{"formula": "Na", "sg": "Im-3m", "case": "at 8 GPa", "observed": "Na (bcc, Im-3m) at ambient pressure: band gap 0 eV (a metal, no gap)", "xc": "WC", "calculated band-gap energy [eV]": 0.00}
{"formula": "greenockite (cadmium sulfide)", "case": "biaxial ε∥ = +1%, (0001) plane", "observed": "unstrained CdS (wurtzite, P63mc): band gap 2.42 eV (at Γ)", "xc": "MS2", "calculated direct band gap [eV]": 1.508}
{"formula": "Ge2C", "sg": "I41/amd", "xc": "LDA", "volume per atom [Å3/atom]": 14.9}
{"formula": "hafnium ruthenium carbide (Hf2RuC)", "sg": "P6_3/mmc, hexagonal", "case": "keeping the Ti2RuC lattice", "xc": "PBE", "calculated band-gap energy [eV]": 0.00}
{"formula": "ordered ScAs0.25P0.75", "sg": "Pm-3m, cubic", "xc": "PET-OMAD-S (machine-learned potential)", "polycrystalline shear wave velocity [km/s]": 3.804, "Debye temperature from elastic constants [K]": 474.0}
{"formula": "3C-SiC", "sg": "F-43m", "case": "+2% biaxial strain in the (110) plane", "observed": "unstrained SiC (F-43m): volume 10.35 Å³/atom (diffraction)", "xc": "GFN1-xTB (tight binding)", "volume per atom [Å3/atom]": 11.6}
{"formula": "α-lithium antimonide", "observed": "volume 19.88 Å³/atom (diffraction)", "xc": "PBEsol", "volume per atom [Å3/atom]": 19.3}
{"formula": "SnHfO4", "sg": "Cmmm", "xc": "PBEsol on HSE06 bands + SOC", "one-third of the trace of the electron mobility tensor at room temperature [cm²/Vs]": 178.7}
{"formula": "ordered Sc0.5In0.5N", "sg": "R3m, rhombohedral", "case": "biaxial ε∥ = -1.6%, (0001) plane", "xc": "PBEsol", "polycrystalline shear wave velocity [km/s]": 2.857, "Debye temperature from elastic constants [K]": 393.1}
{"formula": "ordered Mg0.5Zn0.5O", "sg": "P-6m2, hexagonal", "xc": "PBEsol", "electron band mass [m_0]": 0.24}
{"formula": "ordered Sr0.5Ca0.5Ga4", "sg": "Cmmm, orthorhombic", "xc": "PET-OMAD-S (machine-learned potential)", "largest normal-mode wavenumber at the simulation cell's Brillouin-zone center [cm⁻¹]": 242.0, "ΔE_mix vs. I4/mmm SrGa4 and I4/mmm CaGa4 [meV atom⁻¹]": 1.080}
{"formula": "TiNb2", "sg": "P-3m1", "xc": "LDA", "volume per atom [Å3/atom]": 16.9}
{"formula": "cubic SrF2", "sg": "Fm-3m", "case": "-3.6% biaxial strain in the (001) plane, other dimensions held", "xc": "PET-OMat-S (machine-learned potential)", "E_strained − E_unstrained [meV atom⁻¹]": 22.56, "avg. in-plane stress (+ = tension) [GPa]": -6.530}
{"formula": "L12 YPt3", "sg": "Pm-3m", "case": "+2% biaxial strain in the (001) plane, other dimensions held", "xc": "r2SCAN", "density of states within about 0.2 eV of the Fermi energy [states/eV per atom]": 0.698, "⟨vF⟩ [10⁵ m/s]": 4.069, "directionally averaged bare plasma frequency [eV]": 4.930, "ab-plane unscreened plasma frequency [eV]": 4.866, "Drude plasma energy ħω_p along the c axis [eV]": 5.056, "direction-averaged ρλ [10⁻¹⁶ Ω m²]": 11.37}
{"formula": "AlB2-type zirconium diboride", "case": "+1.6% strain applied along the [11-20] axis", "xc": "PBEsol", "electron-phonon coupling parameter": 0.118, "electronic mean free path at room temperature [nm]": 49.01}
{"formula": "GaAlP2", "sg": "P3m1", "case": "-1% biaxial strain in the (0001) plane", "xc": "PBEsol", "volume per atom [Å3/atom]": 20.0}
{"formula": "yttrium scandium gallium nitride (YScGaN3)", "sg": "P3m1, trigonal", "case": "biaxial ε∥ = -2.25%, (0001) plane", "xc": "GW (G₀W₀@PBE)", "calculated direct band gap [eV]": 2.396}
{"formula": "niobium hafnium carbide (Nb2HfC)", "sg": "P6_3/mmc, hexagonal", "xc": "r2SCAN", "softest optical mode frequency at q = 0 (negative if unstable) [cm⁻¹]": -71.65}
{"formula": "zincblende boron arsenide", "case": "under 10 GPa", "observed": "BAs (F-43m) at ambient pressure: volume 13.63 Å³/atom (diffraction)", "xc": "GFN1-xTB (tight binding)", "volume per atom [Å3/atom]": 12.4}
{"formula": "MgZnSe2", "sg": "P3m1", "xc": "PBEsol", "remark": "without LO-TO splitting", "highest Γ-point phonon frequency [cm⁻¹]": 292}
{"formula": "scandium yttrium aluminum nitride (ScYAl2N4)", "sg": "R3m, rhombohedral", "xc": "PBEsol", "density ρ [g/cm^3]": 4.816, "average nearest-neighbour interatomic distance [Å]": 2.163, "a-axis length [Å]": 3.101, "lattice constant c [Å]": 30.29, "average nearest-neighbor distance at the 6-coordinate Y site [Å]": 2.321}
{"formula": "D022 vanadium trialuminide", "case": "-2.4% strain along the [110] axis, no transverse cell relaxation", "xc": "PBE", "remark": "doubtful", "density of states within about 0.2 eV of the Fermi energy [states/eV per atom]": 0.190}
{"formula": "BC2Sc2", "sg": "I4/mmm, tetragonal", "xc": "MACE-MPA-0 (machine-learned potential)", "volume per atom [Å3/atom]": 11.7}
{"formula": "magnesium sulfide (MgS2)", "sg": "Pa-3, cubic", "xc": "HSE06@PBE", "calculated direct band gap [eV]": 3.732}
{"formula": "body-centered cubic rubidium", "case": "under 4.5 GPa", "observed": "Rb (Im-3m) at ambient pressure: resistivity 12.1 μΩ cm (293 K)", "xc": "PBEsol", "electron-phonon resistivity at 300 K [μΩ·cm]": 6.9}
{"formula": "rutile zinc fluoride", "case": "biaxial ε∥ = +2%, (001) plane", "observed": "unstrained ZnF2 (P42/mnm): volume 11.56 Å³/atom (diffraction)", "xc": "PBEsol", "volume per atom [Å3/atom]": 11.9}
{"formula": "C2HfSi", "sg": "P3m1, trigonal", "case": "+1% strain applied along the [1-100] axis", "xc": "PBEsol", "remark": "without LO-TO splitting", "highest Γ-point phonon frequency [cm⁻¹]": 780}
{"formula": "cubic Laves phase V2Zr", "case": "keeping the ZrMo2 lattice", "xc": "PBEsol", "remark": "without LO-TO splitting", "highest Γ-point phonon frequency [cm⁻¹]": 166}
{"formula": "L12 ScPt3", "sg": "Pm-3m", "observed": "volume 15.50 Å³/atom (diffraction)", "xc": "MACE-MPA-0 (machine-learned potential)", "volume per atom [Å3/atom]": 16.3}
{"formula": "CaPb3 intermetallic", "sg": "Pm-3m, cubic", "xc": "PBEsol", "B0 [GPa]": 44}
{"formula": "cesium platinum iodide", "sg": "Fm-3m, cubic", "xc": "optB88-vdW", "Poisson's ratio (Voigt–Reuss–Hill average)": 0.282, "polycrystalline longitudinal sound velocity [km/s]": 2.097, "polycrystalline shear wave velocity [km/s]": 1.156, "Debye temperature from elastic constants [K]": 110.2}
{"formula": "zincblende zinc selenide", "sg": "F-43m, cubic", "case": "biaxial ε∥ = +2.25%, (001) plane", "observed": "unstrained ZnSe (zincblende, F-43m): density 5.27 g/cm³", "xc": "PBEsol", "density ρ [g/cm^3]": 5.285, "average nearest-neighbour interatomic distance [Å]": 2.453, "shortest bond length from Se to its first coordination sphere [Å]": 2.453, "distance from Se to its farthest first-shell neighbor [Å]": 2.453, "strain component in the direction normal to (001) [%]": -2.761}